Computed values

Compound & Symmetry & System & measured & Method & Remark & Result \\
\hline
trigonal BeZn$_2$S$_2$Se & P3m1, #156 & +3% (0001) biaxial strain & - & PBEsol & - & volume 19.4 Å³/atom \\
rock-salt PbTe & Fm-3m & - & bulk modulus 41 GPa (cubic, polycrystal, 293 K) & rev-vdW-DF2 & - & bulk modulus 39 GPa \\
rock salt niobium(IV) carbide & Fm-3m, #225 & ε_[110] = -1.2%, uniaxial & unstrained NbC (Fm-3m): zone-centre TO phonon 17 THz (zone-centre optical mode, TO and LO not distinguished) & MEAM (force field) & without LO-TO splitting & highest zone-center phonon 543 cm-1 \\
tetragonal NbRuPtAl & P4mm, #99 & - & - & LDA & - & density of states within about 0.2 eV of the Fermi level 0.692 states/eV per atom; mean Fermi velocity 4.063 10⁵ m/s \\
perovskite Ti$_3$AlC & - & - & a = 4.15 Å (ordered fcc) & r2SCAN & - & lattice constant a 4.167 Å; density 4.190 g/cm³; mean distance to the nearest neighbour 2.256 Å \\
cubic disodium oxide & Fm-3m, #225 & at 7.5 GPa & - & PBE0@PBE & - & theoretical smallest direct gap 4.754 eV \\
rock salt strontium sulphide & Fm-3m, #225 & at 6 GPa & SrS (Fm-3m) at ambient pressure: band gap 4.1 eV & r2SCAN & - & theoretical band gap 2.69 eV \\
cubic potassium tantalum oxide & - & biaxially strained by +2% in the (001) plane, cell otherwise fixed & - & PBEsol & - & energy relative to the unstrained cell 15.15 meV/atom; mean in-plane stress, positive in tension 9.416 GPa \\
B4 magnesium selenide & - & - & - & PBEsol & - & electron effective mass 0.19 m_e \\
antifluorite dipotassium telluride & - & - & - & PBE+D4 & - & theoretical band gap 2.13 eV \\
tetragonal TiIrCoAl & P4mm, #99 & - & - & PBE & doubtful & magnetic moment 0.26 μB/atom \\
alpha-elemental tin & - & - & - & PBEsol & doubtful & density of states within about 0.2 eV of the Fermi level 0.070 states/eV per atom \\
rhombohedral BaSr$_2$Al$_3$Si$_3$H$_3$ & R3, #146 & - & - & LDA & - & longitudinal speed of sound in a polycrystal 5.704 km/s; transverse speed of sound in a polycrystal 3.516 km/s; elastic Debye temperature 436.1 K \\
cubic AsB$_3$N$_4$ & P-43m, #215 & - & - & PBEsol & - & density 4.443 g/cm³; mean distance to the nearest neighbour 1.680 Å; lattice constant a 3.938 Å; mean distance from the As site to its 4 nearest neighbours 1.926 Å \\
antifluorite diberyllium carbide & - & at 15 GPa & Be2C (Fm-3m) at ambient pressure: volume 6.77 Å³/atom (diffraction) & r2SCAN & - & volume 6.3 Å³/atom \\
2H-SnS2 & P-3m1 & +1% biaxial strain in the (0001) plane, other dimensions held & unstrained SnS2 (berndtite, P-3m1): band gap 2.1 eV & PBE+D3(BJ) & - & theoretical band gap 1.14 eV \\
wurtzite cadmium(II) selenide & - & at 2 GPa & CdSe (P63mc) at ambient pressure: Debye temperature 181 K & PBEsol & - & elastic Debye temperature 168.4 K \\
tetragonal AlB$_2$N$_2$P & I-4m2, #119 & ε_[100] = -2.4%, uniaxial & - & PET-MAD-S 1.6 (machine-learned potential) & - & volume 9.2 Å³/atom \\
rhombohedral Nb$_3$CN & R3m, #160 & - & - & PBEsol & - & formation energy -0.82 eV/atom \\
monoclinic niobium diphosphide & C2/m, #12 & - & - & PBEsol & without LO-TO splitting & highest zone-center phonon 436 cm-1 \\
rhombohedral elemental antimony & - & -2.25% (10-10) biaxial strain & unstrained Sb (R-3m): volume 29.96 Å³/atom (4 K, diffraction) & r2SCAN & - & volume 30.7 Å³/atom \\
O3-NaRhO$_2$ & - & -3% (0001) biaxial strain & - & MS2 & - & hole mass (harmonic mean over directions) 2.777 m_e \\
face-centered tetragonal indium metal & - & +1.5% (110) biaxial strain & unstrained In (I4/mmm): volume 25.49 Å³/atom (diffraction) & PBE & - & volume 27.8 Å³/atom \\
MgO & Fm-3m & +6.75% shear strain between [001] and [110] & - & CHGNet 0.3.0 (machine-learned potential) & - & energy relative to the unstrained cell 12.08 meV/atom; shear stress 6.007 GPa \\